Simulation summary

Experimentally, ZrFe2 (Fd-3m) has a saturation moment per atom of 1.07 μB (C15, 4.2 K). Within HSE06, cubic Laves phase ZrFe$_{2}$ is found to have a total magnetic moment per atom of 1.3 μ_B/atom. Within HSEsol, Mo$_{2}$S$_{3}$ (No. 11) is found to have a total magnetic moment per atom of 0.1 μ_B/atom. In the lab, EuOs4Sb12 (Im-3) shows a saturation moment per atom of 0.3529 μB (1.8 K, magnetisation). filled skutterudite EuOs$_{4}$Sb$_{12}$ was studied in PBE+D3, where its total magnetic moment per atom equals 0.4 μ_B/atom. L12 ScRh$_{3}$ was studied in RPBE, where its total magnetic moment per atom equals 0.0 μ_B/atom. cubic perovskite KMnF$_{3}$ (No. 221) was studied in MS2 (remark: in its own antiferromagnetic order), where its total magnetic moment per atom equals 0.0 μ_B/atom. Within r2SCAN+D4, hauerite (MnS2) (Pa-3) (remark: in its own antiferromagnetic order) is found to have a total magnetic moment per atom of 0.0 μ_B/atom. In the lab, Mn2VGa (Fm-3m) shows a saturation moment per atom of 0.415 μB (L2_1). Heusler Mn2VGa (Fm-3m) was studied in LAK, where its total magnetic moment per atom equals 1.2 μ_B/atom. Within HSEsol, C15 NbCr$_{2}$ (No. 227) is found to have a total magnetic moment per atom of 0.1 μ_B/atom.